Computed values

We ran DFT-LDA on VSiC2 [P63mc] (-1.5% uniaxial strain along [1-100]) and found that its near-Fermi-level density of states (DOS, window half-width ≈ 0.2 eV) is 0.516 states/eV per atom.
We ran WC on RuN [F-43m] and found that its near-Fermi-level density of states (DOS, window half-width ≈ 0.2 eV) is 0.615 states/eV per atom and its average band velocity magnitude at EF is 4.531 10⁵ m/s.
We ran DFT (PBE) on ordered NiGe0.5Si0.5 [Pmc21] and found that its near-Fermi-level density of states (DOS, window half-width ≈ 0.2 eV) is 0.302 states/eV per atom.
When NiCrAs [P-62m] (+2.25% shear, axes [11-20] and [1-100]) is calculated with revPBE, the near-Fermi-level density of states (DOS, window half-width ≈ 0.2 eV) is 0.358 states/eV per atom, the DOS spin polarization near EF is 13.03 %, the largest atomic spin magnetic moment is 3.400 Bohr magnetons, the ΔE vs. the undeformed cell is 1.267 meV/atom and the shearing stress is 1.281 GPa. Experimentally, unstrained NiCrAs (P-62m) has an ordered moment of 1.25 μB (powder, for Cr, neutron diffraction).
When a sheet of TiSTe is calculated with DFT (PBE) (remark: doubtful), the near-Fermi-level density of states (DOS, window half-width ≈ 0.2 eV) is 0.398 states/eV per atom.
We ran r2SCAN+D3(BJ) on CuPt-ordered InSb0.5As0.5 and found that its near-Fermi-level density of states (DOS, window half-width ≈ 0.2 eV) is 0.016 states/eV per atom.
We ran DFT (PBE) on MgRhGe3 [I4mm] (on the lattice of LaRhGe3) and found that its near-Fermi-level density of states (DOS, window half-width ≈ 0.2 eV) is 0.353 states/eV per atom.
We ran r2SCAN meta-GGA on TiSeS [P-3m1] and found that its near-Fermi-level density of states (DOS, window half-width ≈ 0.2 eV) is 0.216 states/eV per atom.
When CoFeB2 [P21/m] (+1.6% biaxial strain parallel to (001)) is calculated with DFT (PBE), the near-Fermi-level density of states (DOS, window half-width ≈ 0.2 eV) is 0.641 states/eV per atom, the DOS spin polarization near EF is -72.39 %, the largest atomic spin magnetic moment is 1.095 Bohr magnetons, the ΔE vs. the undeformed cell is 5.223 meV/atom and the direction-averaged in-plane stress σip (positive for tension) is 6.801 GPa.
We ran DFT (PBE) on Nb2ZrHfN4 [Pmm2] and found that its near-Fermi-level density of states (DOS, window half-width ≈ 0.2 eV) is 0.368 states/eV per atom.
When AuAgO [P4/mmm] (pressurized to 2.5 GPa) is calculated with revPBE, the near-Fermi-level density of states (DOS, window half-width ≈ 0.2 eV) is 0.230 states/eV per atom and the average band velocity magnitude at EF is 7.784 10⁵ m/s.
We ran DFT (PBE) on TiWN2 [P-6m2] (at 2 GPa) and found that its near-Fermi-level density of states (DOS, window half-width ≈ 0.2 eV) is 0.459 states/eV per atom and its average band velocity magnitude at EF is 2.478 10⁵ m/s.